First-principles data

PBEsol gives KGdPdO3 (C2/m, #12) a cell parameter a of 12.93 Å, a lattice parameter b of 3.879 Å, a unit cell dimension c of 7.320 Å, a mass density of 6.552 g/cm^3, an average nearest-neighbor distance ⟨dNN⟩ of 2.138 Å and a conventional unit cell angle β of 104.5 degrees. In the lab, KGdPdO3 (C2/m) shows a = 13.021, b = 3.91, c = 7.321 Å (294 K, X-ray diffraction, on the paper's own axes). r²SCAN gives a neutral Sb interstitial in Ga2Al3Sb5 (I-4m2) (30-atom cell) a largest atomic shift in the host crystal of 1.905 Å. PBEsol predicts that ordered Sr0.25Ca0.75Cu (P3m1, #156) has a formation enthalpy of -0.08 eV/atom. PET-MAD-S 1.6 (machine-learned potential) gives K2NaGa3Te6 (C2/m, #12) a formation enthalpy of -0.61 eV/atom. HSE06 gives a neutral Au vacancy in AuCuSi (F-43m) (24-atom cell) (remark: doubtful: the cell's symmetry or starting geometry may have kept it from a lower structure) a D(E) averaged from about 0.4 eV below to about 0.4 eV above EF of 0.315 states/eV per atom. PBEsol gives a (101) slab of MnCo5 (P4/mmm, #123) (slab thickness = 7.1 Å) (remark: doubtful) an E_vac − EF of 4.62 eV. r²SCAN gives a neutral oxygen vacancy (site 3 of 4) in ordered Hf0.5Ti0.5WO4 (Cmm2, #35) (24-atom host supercell) an average nearest-neighbor outward relaxation at the defect site of -0.111 Å and a largest atomic shift in the host crystal of 0.364 Å. HSE06 predicts that a neutral vanadium vacancy (6-fold site) in V11W2 (R-3m, #166) (W-rich case, periodic cell with 52 atoms) (remark: doubtful: it includes the strain energy of another functional's geometry) has a formation energy of 2.78 eV. r2SCAN+rVV10 predicts that a neutral oxygen vacancy in RaFeTeO6 (P312, #149) (27-atom simulation cell, with respect to the elemental phases) (remark: doubtful: the cell isn't fully relaxed) has a formation energy of 2.00 eV. HSE06 predicts that ordered Ga0.4Al0.6P0.2Sb0.4As0.4 (C2, #5) has a calculated E_gap of 1.58 eV. PBEsol predicts that neutral interstitial tungsten in manganese tungstate (Cmcm, #63) (36-atom host supercell) (remark: not the ground state) has a total magnetization of the cell of 28 μB and a largest on-site spin moment of 4.106 μB. BEEF-vdW predicts that ordered Hf0.5Ti0.5Si0.5Ge0.5O4 (Imm2, #44) has a mean atomic volume of 10.4 Å³ per atom. r²SCAN predicts that a neutral fluorine vacancy (site 2 of 2) in RbH4VO2F4 (C2/c, #15) (24-atom host supercell) has a largest atomic shift in the host crystal of 0.972 Å. PET-OMat-S (machine-learned potential) predicts that a neutral platinum vacancy (next to 3 Ag and 9 Pt) in Pt4Ag (R-3m, #166) (Ag-rich case, periodic cell with 35 atoms) has a formation energy of 1.18 eV. r²SCAN predicts that Ca4Zn2Cd2AsP3 (Pm) has a mean atomic volume of 23.2 Å³ per atom. PBEsol gives a (100) film of Y4Al2O (about 11 Å thick (on the ordered crystal's own axes)) a cell parameter a of 4.542 Å, a lattice parameter b of 15.78 Å, an average nearest-neighbor distance ⟨dNN⟩ of 2.609 Å and a distance between the outermost atomic planes of 9.339 Å. LDA gives the (001) surface of Hf2VC3 (I4/mmm) (13.3 Å film) (remark: doubtful: it includes the strain energy of another functional's geometry) an E_surf of 1.91 J m-2. LDA predicts that lanthanum diselenide (Immm, #71) has a calculated direct band gap of 1.129 eV. r²SCAN predicts that In substituting for Tl in Li2AgTlCl6 (R3) (1 in 4) has a substitution energy E_sub of -2.03 eV. r2SCAN+D3(BJ)-ATM predicts that a (100) slab of Rb2TiCl4Br2 (I4/mmm, #139) (slab thickness = 10.7 Å) has an electron affinity of 4.90 eV. r²SCAN gives cadmium on the silver site in SrAgCuSi2 (I-4m2, #119) (1/5 substitution) a substitution energy E_sub of 0.11 eV. r²SCAN predicts that neutral antisite mercury on the barium sublattice in RbBaHgBi (F-43m, #216) (32-atom host supercell) has an average nearest-neighbor outward relaxation at the defect site of -0.224 Å and a largest atomic shift in the host crystal of 0.381 Å. PBEsol predicts that Ag2PdCd (P4/mmm) has a D(E) averaged from about 0.4 eV below to about 0.4 eV above EF of 0.260 states/eV per atom. SCAN+rVV10 predicts that a (100) slab of K2PdS2 (Immm, #71) (slab thickness = 10.8 Å) has an E_vac − E_VBM of 2.97 eV. PET-OMat-S (machine-learned potential) predicts that a (100) slab of TlCuBiCl6 (C2, #5) (slab thickness = 3.5 Å) has an E_surf of 0.14 J m-2. r2SCAN+D3(BJ) gives ordered BiSbS1.5Te1.5 (Pm, #6) a cell parameter a of 7.164 Å, a lattice parameter b of 4.139 Å, a unit cell dimension c of 10.48 Å, a mass density of 6.284 g/cm^3, an average nearest-neighbor distance ⟨dNN⟩ of 2.791 Å and a conventional unit cell angle β of 104.1 degrees. r2SCAN+SOC predicts that a neutral niobium vacancy (site 3 of 3) in ordered Ta0.375Nb0.625 (P4/mmm, #123) (32-atom host supercell) has a D(E) averaged from about 0.4 eV below to about 0.4 eV above EF of 1.306 states/eV per atom. LDA gives a (010) slab of LiSrAs (Pnma, #62) (slab thickness = 11.2 Å) a calculated direct band gap of 0.934 eV. CAM-B3LYP gives a neutral Th-on-Ba antisite in BaThP2O8 (C2/c) (48-atom cell) a calculated largest gap near EF of 6.218 eV, a calculated HOMO-LUMO gap of 4.340 eV, a total magnetization of the cell of 2 μB and a largest on-site spin moment of 1.191 μB. PBEsol gives ZrPd2Au (I4/mmm, #139) a lowest q = 0 optical phonon frequency ν_opt (minus sign if imaginary) of 124.4 cm⁻¹. r²SCAN predicts that phosphorus on the arsenic site (next to 2 Ga and 2 In) in ordered In0.5Ga0.25Al0.25As (P-4m2, #115) (1/16 substitution) has a cell parameter a of 4.148 Å, a unit cell dimension c of 11.78 Å, an average distance from the dopant site to its 4 nearest neighbors of 2.487 Å and a lattice volume change on a per-atom basis of -0.676 %. HISS predicts that a (001) slab of HfSeTe (F-43m, #216) (slab thickness = 10.9 Å) has an electron affinity of 4.99 eV.